First-principles data

| Crystal | Space group | Case | experimental value | Method | Remark | Result |
|---|---|---|---|---|---|---|
| GeSiO₄ | Cmmm | (0 1 0)-oriented surface, 12.3 Å slab | - | PBEsol | - | VBM depth below vacuum 7.82 eV |
| W₃Ta | R-3m | (0001)-oriented surface, 4.6 Å slab | - | PBE | - | surface energy per unit area 3.41 J/m² |
| 3R-RhCuO₂ | - | neutral Cu_Rh defect, 28-atom supercell | undoped RhCuO2 (3-layer polytype, R-3m): band gap 1.9 eV (powder, absorption edge in diffuse reflectance) | PBE | - | calculated maximum bandgap in the neighbourhood of the Fermi energy 0.688 eV; calculated occupied-unoccupied gap 0.000 eV |
| ZrHfSi₂ | P2₁/c | - | - | r²SCAN+SOC | - | N(E) within ~0.4 eV of E_F 0.257 states/eV per atom |
| LiPd₂Mn | Fm-3m | Sn_Li defect, 1 of 8 replaced | - | r2SCAN | doubtful | net spin magnetic moment per cell 36.86 μB |
| ZnHgCdSe₃ | P3m1 | (11-20)-oriented surface, 8.6 Å slab | - | HSE06 | - | calculated direct gap E_g,dir 1.922 eV |
| Al₂Ga₂Sb₃As | Fmm2 | - | - | PBEsol+D3(BJ) | - | calculated band-gap energy 0.27 eV |
| IrRhO₄ | Cmmm | (1 0 0)-oriented surface, 6.4 Å slab | - | PBE | - | surface energy per unit area 1.52 J/m² |
| InCa₂N | P2₁/m | - | - | PBE | - | a-axis length 3.502 Å; lattice parameter b 5.012 Å; cell length c 10.36 Å |
| wurtzite InP | P6₃mc | (11-20)-oriented surface, 6.3 Å slab | InP (F-43m): surface energy 0.86 J/m² (single crystal, (110) face, indentation bend fracture) | MACE-MPA-0+D3(BJ) (machine-learned potential) | - | surface energy per unit area 0.72 J/m² |
| ScCo3B2 | P6/mmm | C substituting for B, 25% C | - | rSCAN | - | N(E) within ~0.4 eV of E_F 0.454 states/eV per atom |
| Ti₃Zr₂N₅ | R-3m | neutral Hᵢ defect, pure-element reservoirs, 40-atom supercell | - | r2SCAN | doubtful: it includes the strain energy of another functional's geometry | E_f 1.87 eV |
| CoMn | P-6m2 | - | - | PBE | - | N(E) within ~0.2 eV of E_F 1.293 states/eV per atom; average v_F 3.166 10⁵ m/s |
| open-framework Si (Si24) | - | neutral Siᵢ defect, pure-element reservoirs, 36-atom supercell | - | RPBE | doubtful: it includes the strain energy of another functional's geometry | E_f 2.62 eV |
| MgSr₂B₂S₆ | C2/m | neutral V_Sr defect, pure-element reservoirs, 33-atom supercell | - | RPBE | doubtful: it includes the strain energy of another functional's geometry | E_f 4.95 eV |
| diamond (C) | - | P_C defect, 1 of 54 replaced | - | r2SCAN | doubtful: it includes the strain energy of another functional's geometry | ΔE_sub 6.46 eV |
| Sn₂Si₇Ge | Cm | - | - | MACE-MPA-0 (machine-learned potential) | - | bulk modulus B 76 GPa |
| AlN | - | (10-10)-oriented surface, 8.1 Å slab | AlN (P63mc): electron affinity 1.9 eV | PBEsol | - | EA 3.16 eV |
| beta-GaAlO₃ | C2/m | - | - | PBE | - | formation energy from the elements -2.43 eV/atom |
| ZrGeO₄ | C2/m | (1 0 0)-oriented surface, 11.2 Å slab | - | PBEsol | - | surface energy per unit area 0.60 J/m² |
| AlBNP | P3m1 | (11-20)-oriented surface, 6.3 Å slab | - | rev-vdW-DF2 | doubtful: it includes the strain energy of another functional's geometry | surface energy per unit area 1.51 J/m² |
| Cd₄CsAs₃ | R-3m | (11-20)-oriented surface, 4.5 Å slab | - | PBEsol | - | EA 2.79 eV |
| HfNCl | Pmmn | sheet, 2 layers | - | optB88-vdW | - | VBM depth below vacuum 6.68 eV |
| SrCu2Sb2 | P4/nmm | (100) surface, 4.6 Å film | - | r2SCAN | doubtful | N(E) within ~0.2 eV of E_F 0.395 states/eV per atom |
| CSi3 | Fmm2 | (100) surface, 8.5 Å film | - | PBE | - | calculated band-gap energy 0.41 eV |
| ZnMgO₂ | R-3m | (10-10)-oriented surface, 5.2 Å slab | - | r2SCAN | - | VBM depth below vacuum 4.01 eV |
| bcc K | - | (1 1 0)-oriented surface, 7.4 Å slab | - | vdW-DF2 | - | N(E) within ~0.2 eV of E_F 0.673 states/eV per atom |
| ZnCdGeO₄ | Pmma | - | - | PBE | - | polycrystalline shear modulus in the Voigt-Reuss-Hill approximation 54.76 GPa; modulus of elasticity (Hill average) 145.4 GPa; Voigt-Reuss-Hill Poisson ratio ν_VRH 0.328; longitudinal sound velocity v_l (polycrystalline) 5.907 km/s; transverse acoustic velocity v_T in polycrystalline form 2.989 km/s; elastic-constant Debye temperature T_D 433.7 K |
| In3Sb3SeS8 | Cm | - | - | PBE+D3(BJ) | - | ρ 4.980 g cm⁻³; mean NN distance 2.623 Å; a-axis length 20.14 Å; lattice parameter b 3.844 Å; cell length c 10.10 Å; β angle of the conventional unit cell 117.0 degrees |
| marcasite-type FeSe2 | Pnnm | neutral Se interstitial, 24-atom cell | - | WC | doubtful | net spin magnetic moment per cell 1.989 μB |
| willemite-II Si3N4 | I-43d | neutral Li interstitial, 28-atom cell, from the pure elements | - | PBEsol | - | E_f 4.13 eV |
| NiIrGeSi | Pmm2 | - | - | MACE-MPA-0 (machine-learned potential) | - | bulk modulus B 147 GPa |